DFT results

orthorhombic chromium monoboride, shear strain of +3.6% between the [100] and [010] directions; r²SCAN; lowest q = 0 optical phonon frequency ν<sub>opt</sub> (minus sign if imaginary) 285.2 1/cm
Cd<sub>3</sub>O<sub>4</sub>Sr (space group Pm-3m, no. 221), in the unit cell of SrCa<sub>3</sub>O<sub>4</sub>; HSE06; calculated E<sub>gap</sub> 0.9 eV
BaGa<sub>2</sub>LuPd<sub>2</sub> (space group P-3m1, no. 164); optB88-vdW; average volume per atom 23 A^3/atom
NbSSe<sub>3</sub>Sn (space group P3m1, no. 156); PBEsol+DMFT; largest lasting magnetic moment of any d shell in the paramagnetic regime 0.297 Bohr magnetons; maximum instantaneous local moment of a d shell 1.718 Bohr magnetons; effective mass enhancement 1.162
HfS<sub>3</sub>Zn (space group R-3c, no. 167); LDA; effective mass of electrons 0.36 m_0
TiNbWAl (space group P4mm), at 5 GPa; HSE06; electronic density of states near the Fermi level (within about 0.2 eV) 0.371 states/eV per atom; mean magnitude of the group velocity on the Fermi surface 3.116 10⁵ m/s
Cs<sub>2</sub>Li<sub>2</sub>O<sub>4</sub>Pt (space group C2/m, no. 12); PBEsol; K<sub>0</sub> 60 GPa
Al<sub>2</sub>GaPtSr<sub>2</sub> (space group P-6m2, no. 187); r²SCAN; D<sub>calc</sub> 5.296 g/cm^3; mean distance to the closest neighbouring atom 2.800 Å; lattice parameter a 4.304 Å; lattice parameter c 9.654 Å; mean bond length between the Pt site and its 3 nearest neighbours 2.485 Å
Mo<sub>8</sub>Ta (space group I4/mmm, no. 139), P = 3 GPa; r²SCAN (remark: without LO-TO splitting); maximum zone-center phonon frequency (no LO-TO splitting) 284 1/cm
AsAuIn<sub>4</sub>Sb<sub>4</sub> (space group Imm2, no. 44); r²SCAN; formation energy from the elements -0.1 eV/atom
MoSbTi (space group I4mm, no. 107); r²SCAN; phonon-limited basal-plane resistivity at 300 K 72.39 μΩ cm; 300 K lattice-scattering resistivity along c 43.01 μΩ cm; electron-phonon coupling strength λ 1.260; mean free path l<sub>e</sub> of conduction electrons at 300 K 1.894 nm
Pb<sub>2</sub>Si<sub>3</sub>Sn<sub>5</sub> (space group R3m, no. 160); HSE06; average volume per atom 31 A^3/atom
Ca3SeSi3 (space group Cmmm); vdW-DF-C09; formation energy from the elements -0.5 eV/atom
La<sub>2</sub>MgNPt (space group P4/mmm, no. 123); r²SCAN (remark: without LO-TO splitting); maximum zone-center phonon frequency (no LO-TO splitting) 613 1/cm
AuPd (space group R-3m, no. 166); PBEsol; phonon-limited basal-plane resistivity at 300 K 3.942 μΩ cm; 300 K lattice-scattering resistivity along c 3.266 μΩ cm; electron-phonon coupling strength λ 0.139; mean free path l<sub>e</sub> of conduction electrons at 300 K 33.36 nm [lab value: AuPd (alloy, Fm-3m): resistivity 23.53 μΩ cm (293 K, recommended value from a critical evaluation of measurements)]
W2Ru3Ir3 (space group P-6m2); PBEsol; K<sub>0</sub> 368 GPa
Bi<sub>2</sub>O<sub>4</sub>Sr (space group C2/m, no. 12); rVV10; calculated E<sub>gap</sub> 2.3 eV
hafnium dioxide (HfO<sub>2</sub>) (space group Pca2<sub>1</sub>, no. 29), uniaxial [010] strain of -3%; vdW-DF; average volume per atom 12 A^3/atom [lab value: unstrained HfO2 (P21/c): volume 11.53 Å³/atom (diffraction)]
S<sub>3</sub>SeZr<sub>2</sub> (space group Pm, no. 6); rev-vdW-DF2; calculated E<sub>gap</sub> 0.5 eV
Au<sub>3</sub>Ca<sub>2</sub> (space group P-3m1, no. 164); r2SCAN+SOC; average volume per atom 25 A^3/atom
AuInNi (space group Imma, no. 74), uniaxial [010] strain of +1%; HISS+SOC; calculated E<sub>gap</sub> 0.0 eV
Be<sub>2</sub>STe<sub>3</sub>Zn<sub>2</sub> (space group Pm, no. 6); SevenNet-l3i5+D3(BJ) (machine-learned potential); formation energy from the elements -0.5 eV/atom
NaScTe2 (space group R-3m); HSE06; calculated E<sub>gap</sub> 1.5 eV [lab value: band gap 1.2 eV (powder, optical absorption)]
BaAuSeF (space group P4/nmm); PBEsol+U; effective mass of electrons 0.20 m_0
BrClLi<sub>2</sub> (space group P-4m2, no. 115), P = 1 GPa; HSE06+BSE; exciton binding energy (lowest direct state) 0.802 eV; photon energy of the first optically allowed exciton resonance 5.621 eV; refractive index n at 589 nm with electron-hole interaction 1.831
Cd<sub>2</sub>MgS<sub>3</sub> (space group Immm, no. 71); r²SCAN; maximum first-shell Mg–neighbour separation r<sub>max</sub> 2.692 Å
C<sub>7</sub>Si<sub>9</sub> (space group R3m, no. 160); SG4 (remark: doubtful: it includes the strain energy of another functional's geometry); formation energy from the elements 0.4 eV/atom
AsN<sub>6</sub>Sb (space group R3, no. 146), uniaxial [11-20] strain of +0.5%; r²SCAN; elastic strain energy 0.066 meV atom⁻¹; uniaxial stress (+ tensile, − compressive) 0.392 GPa
AgMnAlTe3 (space group Cm); r2SCAN+rVV10 (remark: not the ground state); formation energy from the elements -0.4 eV/atom
Rb2K3AgO2Te (space group Pmm2); r²SCAN (remark: doubtful); effective mass of electrons 1.10 m_0
CuAlTe2 (space group Pm); rVV10; m<sub>h</sub>* (harmonic average over directions) 0.297 m_0; G<sub>VRH</sub> 12.51 GPa; Hill-averaged Young's modulus 32.30 GPa; Poisson's ratio ν<sub>H</sub> in the Hill approximation 0.291
CaCd<sub>2</sub>In (space group Fm-3m, no. 225); r²SCAN; electronic density of states near the Fermi level (within about 0.2 eV) 0.338 states/eV per atom